cubic gold [No. 225] was studied in r2SCAN, where its density of states within about 0.2 eV of the Fermi energy equals 0.272 states/eV per atom, its average electron speed at the Fermi level equals 14.16 10⁵ m/s, its Hill shear modulus equals 18.35 GPa, its VRH Young's modulus equals 52.94 GPa, its second-order elastic constant C11 equals 169.2 GPa and its second-order elastic constant C12 equals 147.5 GPa. As measured, it has a shear modulus of 27 GPa (approximate value), a Young's modulus of 80 GPa, a C11 of 186 GPa (single crystal, 298 K, adiabatic) and a C12 of 157 GPa (fcc, single crystal, 298 K). trigonal IrNi₇Si₄ [No. 164] was studied in r2SCAN+rVV10, where its density of states within about 0.4 eV of the Fermi energy equals 0.497 states/eV per atom. Within LDA, CdZnSeTe [R3m] is found to have a lowest ω_opt(Γ) (< 0 if imaginary) of 34.43 cm-1. Within PET-OMat-S (machine-learned potential), orthorhombic disilicon dinitride oxide [No. 36] is found to have an atomic volume of 12.2 Å^3/atom. In experiments on it, the volume is 11.81 Å³/atom (diffraction). orthorhombic PdPtTe₂ [No. 47] (+1.5% uniaxial strain along [001]) was studied in PBEsol, where its calculated E_g equals 0.00 eV. K3NiF6 [P-1] was studied in PBE+U, where its enthalpy of formation equals -2.66 eV per atom. Within PET-OMat-S (machine-learned potential), hexagonal Al₅Co₃Rh₂ [No. 187] (remark: without LO-TO splitting) is found to have an ω_max(Γ) of 300 cm-1. rhombohedral BiGeMgP [No. 160] was studied in PET-OMAD-S (machine-learned potential), where its enthalpy of formation equals -0.03 eV per atom. tetragonal zinc chromite [No. 141] was studied in PBEsol, where its enthalpy of formation equals -1.93 eV per atom. In experiments on ZnCr2O4 (Fd-3m), the formation enthalpy is -1548.1 kJ/mol (298 K). orthorhombic MoNb [No. 65] (+3% biaxial strain in the (100) plane) was studied in r2SCAN, where its density of states within about 0.2 eV of the Fermi energy equals 0.704 states/eV per atom, its average electron speed at the Fermi level equals 6.835 10⁵ m/s, its strain energy equals 36.28 meV atom⁻¹ and its mean in-plane normal stress in the tension-positive convention equals 11.32 GPa. Within rev-vdW-DF2, hexagonal SbTe₄Y [No. 187] (at 3 GPa) is found to have a calculated E_g of 0.00 eV. Within PBE, orthorhombic IrMoO₈Ru₂ [No. 47] is found to have an enthalpy of formation of -1.19 eV per atom. trigonal HfSSe [No. 164] was studied in HSEsol, where its calculated minimum vertical band gap equals 1.695 eV. Within PBE, tetragonal Al₂CoNi [No. 123] is found to have an enthalpy of formation of -0.62 eV per atom. Within PBE, Sc4CdAs4S [R3m] is found to have an atomic volume of 28.2 Å^3/atom. In4P2AsSb [P-4m2] (at 4 GPa) was studied in MACE-MPA-0 (machine-learned potential) (remark: without LO-TO splitting), where its ω_max(Γ) equals 322 cm-1. rhombohedral gallium sesquitelluride [No. 166] was studied in PBE+D3, where its density of states within about 0.2 eV of the Fermi energy equals 0.322 states/eV per atom. Within PBEsol, orthorhombic FeIrMnNi₅ [No. 25] is found to have a density of states within about 0.2 eV of the Fermi energy of 1.044 states/eV per atom, a near-E_F spin polarization of 7.01 % and a largest local magnetic moment (spin contribution) of 2.942 μ_B. tetragonal Cu₂HfSc [No. 123] (+0.5% uniaxial strain along [100]) was studied in AM05, where its density of states within about 0.2 eV of the Fermi energy equals 1.122 states/eV per atom. Within PBEsol, tetragonal Ca₂F₆Sr [No. 139] is found to have an electron band mass of 0.55 m₀. Co6HfZr2Si6 [C2/m] (-1.5% uniaxial strain along [100]) was studied in PET-OMat-S (machine-learned potential), where its atomic volume equals 13.4 Å^3/atom. hexagonal tripotassium antimonide (at 1 GPa) was studied in PBE (remark: doubtful), where its hole effective mass (harmonic mean over directions) equals 1.456 m₀. body-centered cubic elemental ruthenium was studied in PBE, where its density of states within about 0.2 eV of the Fermi energy equals 2.020 states/eV per atom and its average electron speed at the Fermi level equals 3.587 10⁵ m/s. monoclinic C₃N₅Zr₈ [No. 12] (C2/m order with 54% unlike pairs) was studied in PBEsol (remark: without LO-TO splitting), where its ω_max(Γ) equals 615 cm-1. A sheet of CoCl2 (+1.2% biaxial strain in its plane) was studied in HSE06, where its largest local magnetic moment (spin contribution) equals 2.685 μ_B. rutile-type calcium dibromide was studied in MACE-MPA-0 (machine-learned potential), where its atomic volume equals 34.7 Å^3/atom. Experiment gives CaBr2 (Pnnm) a volume of 32.74 Å³/atom (diffraction). Within GW (G0W0 from LDA), h-MgO [P63/mmc] is found to have a calculated E_g of 5.81 eV. When MgO (magnesia, Fm-3m) is measured, the band gap is 7.8 eV. tetragonal Al₂Co [No. 139] was studied in PBE (remark: without LO-TO splitting), where its ω_max(Γ) equals 452 cm-1. Within SevenNet-l3i5 (machine-learned potential), tetragonal BaMnPd₂ [No. 123] is found to have a lowest ω_opt(Γ) (< 0 if imaginary) of 52.93 cm-1. rhombohedral AgGaSeTe [No. 160] (on the lattice of InGaSeTe) was studied in r2SCAN+D3(BJ), where its mean nearest-neighbor separation equals 2.588 Å and its average nearest-neighbor distance at the 4-coordinate Ag site equals 2.661 Å. trigonal Cu₂InO₄Sc [No. 164] was studied in PBEsol, where its Hill shear modulus equals 41.63 GPa, its VRH Young's modulus equals 113.7 GPa, its second-order elastic constant C11 equals 196.1 GPa, its second-order elastic constant C12 equals 75.13 GPa and its second-order elastic constant C13 equals 109.4 GPa. monoclinic Ag₂CuLiLu₄S₈ [No. 8] (-2.25% biaxial strain in the (001) plane) was studied in PBEsol, where its atomic volume equals 19.9 Å^3/atom.